crystal & symmetry & case & theory & result & measured \\
\hline
Hf3O & P6322, No. 182 & fluorine on the oxygen site (FO), 1 of 6 replaced & DFT (r2SCAN) & lattice parameter a 5.595 angstrom; c-axis length 5.102 angstrom; average of the 6 shortest interatomic distances from the doping site 2.331 angstrom; change in average atomic volume 0.936 % & - \\
La8Rh5Co & I-4, No. 82 & manganese on the rhodium site (MnRh) (site 1 of 2), 1 of 10 replaced & DFT (r2SCAN) & lattice parameter a 8.974 angstrom; c-axis length 9.009 angstrom; average of the 4 shortest interatomic distances from the doping site 3.003 angstrom; change in average atomic volume 1.226 % & - \\
Sn2Ge3SeTe4 & Cm, No. 8 & - & r²SCAN+rVV10 & lattice parameter a 7.332 angstrom; b 4.233 angstrom; c-axis length 18.32 angstrom & - \\
Sr5Ag2In & Fmmm, No. 69 & - & DFT (r2SCAN) & lattice parameter a 12.14 angstrom; b 12.16 angstrom; c-axis length 15.92 angstrom & - \\
PtN2 & Pa-3, No. 205 & - & DFT (r2SCAN) & lattice parameter a 4.828 angstrom & a = 4.804 Å (synchrotron X-ray diffraction) \\
CaScAuTe3 & P21/m, No. 11 & manganese on the scandium site (MnSc), 1 of 4 replaced & DFT (PBEsol) & lattice parameter a 7.909 angstrom; b 4.096 angstrom; c-axis length 9.896 angstrom; average of the 8 shortest interatomic distances from the doping site 3.025 angstrom; change in average atomic volume -0.684 % & - \\
InAl5N3As3 & Cm & - & DFT (r2SCAN) & lattice parameter a 13.32 angstrom; b 3.628 angstrom; c-axis length 8.569 angstrom & - \\
La2Pt3InGa4 & C222, No. 21 & tin on the gallium site (SnGa) (site 1 of 3), 1 of 12 replaced & DFT (r2SCAN) & lattice parameter a 6.191 angstrom; b 6.185 angstrom; c-axis length 10.74 angstrom; average of the 4 shortest interatomic distances from the doping site 2.658 angstrom; change in average atomic volume 1.281 % & - \\
Mg2Ge & P4/nmm, No. 129 & aluminum on the magnesium site (AlMg) (12-fold site), 1 of 16 replaced & DFT (r2SCAN) & lattice parameter a 4.206 angstrom; c-axis length 6.850 angstrom; average of the 12 shortest interatomic distances from the doping site 2.957 angstrom; change in average atomic volume -0.693 % & - \\
CsPO2H2 & Pnma, No. 62 & silicon on the phosphorus site (SiP), 1 of 8 replaced & hybrid DFT (HSE06) & lattice parameter a 8.656 angstrom; b 6.699 angstrom; c-axis length 8.186 angstrom; average of the 4 shortest interatomic distances from the doping site 1.557 angstrom; change in average atomic volume 0.681 % & - \\
Ru5Rh2Al7 & P2/m, No. 10 & silver on the ruthenium site (AgRu) (site 2 of 3), 1 of 10 replaced & DFT (r2SCAN) & lattice parameter a 6.680 angstrom; b 2.996 angstrom; c-axis length 9.438 angstrom; average of the 8 shortest interatomic distances from the doping site 2.686 angstrom; change in average atomic volume 0.966 % & - \\
stannite-type Cu2HgGeS4 & - & platinum on the copper site (PtCu), with 25% platinum & DFT (r2SCAN) & lattice parameter a 5.509 angstrom; c-axis length 10.67 angstrom; average of the 4 shortest interatomic distances from the doping site 2.359 angstrom; change in average atomic volume 1.743 % & - \\
RbKSe5 & Cm, No. 8 & - & hybrid DFT (HSE06) & lattice parameter a 10.89 angstrom; b 8.526 angstrom; c-axis length 5.151 angstrom; calculated density 3.968 g/cm³; mean NN distance 2.700 angstrom; interaxial angle β in the conventional cell 114.7 degrees & - \\
InSnGaF6 & P3, No. 143 & lead on the indium site (PbIn), with 16.7% lead & rVV10 & lattice parameter a 5.811 angstrom; c-axis length 4.894 angstrom; average of the 6 shortest interatomic distances from the doping site 2.588 angstrom; change in average atomic volume -2.047 % & - \\
SrMg6Au4 & P-6m2, No. 187 & - & DFT (r2SCAN) & lattice parameter a 7.843 angstrom; c-axis length 4.353 angstrom & - \\
Ta3Nb4N7 & Amm2, No. 38 & hafnium on the niobium site (HfNb) (site 4 of 4), with 25% hafnium & DFT (r2SCAN) & lattice parameter a 2.880 angstrom; b 2.963 angstrom; c-axis length 35.95 angstrom; average of the 6 shortest interatomic distances from the doping site 2.266 angstrom; change in average atomic volume 1.242 % & - \\
Cu3BiO4 & Pm-3n, No. 223 & chlorine on the oxygen site (ClO), 1 of 16 replaced & DFT (r2SCAN) & lattice parameter a 5.781 angstrom; average of the 3 shortest interatomic distances from the doping site 2.292 angstrom; change in average atomic volume 4.655 % & - \\
ordered Sn0.25Ge0.75O2 & C2, No. 5 & - & hybrid DFT (HSE06) & lattice parameter a 7.288 angstrom; b 7.283 angstrom; c-axis length 7.502 angstrom & - \\
SnGe9Si2 & P-4m2, No. 115 & - & DFT (r2SCAN) & lattice parameter a 4.036 angstrom; c-axis length 17.11 angstrom & - \\
Co2Al5 & P63/mmc, No. 194 & mercury on the aluminum site (HgAl) (next to 6 Al and 6 Co), 1 of 20 replaced & DFT (r2SCAN) & lattice parameter a 7.676 angstrom; c-axis length 7.565 angstrom; average of the 12 shortest interatomic distances from the doping site 2.651 angstrom; change in average atomic volume 2.577 % & - \\
Au2Cu2SnBi & I4mm, No. 107 & silver on the gold site (AgAu) (next to 1 Au, 4 Bi, 4 Cu and 1 Sn), 1 of 10 replaced & DFT (r2SCAN) & lattice parameter a 4.242 angstrom; c-axis length 12.80 angstrom; average of the 10 shortest interatomic distances from the doping site 2.879 angstrom; change in average atomic volume 0.140 % & - \\
Fe4NiGa2 & R-3m, No. 166 & - & DFT (r2SCAN) & lattice parameter a 4.061 angstrom; c-axis length 17.69 angstrom & - \\
wurtzite-stannite MgCu2SiS4 & - & titanium on the silicon site (TiSi), 1 of 4 replaced & hybrid DFT (HSE06) & lattice parameter a 7.606 angstrom; b 6.494 angstrom; c-axis length 6.225 angstrom; average of the 4 shortest interatomic distances from the doping site 2.266 angstrom; change in average atomic volume 1.294 % & - \\
Heusler ScCo2Sn & - & - & DFT (PBEsol) & lattice parameter a 6.119 angstrom & a = 6.188 Å (diffraction) \\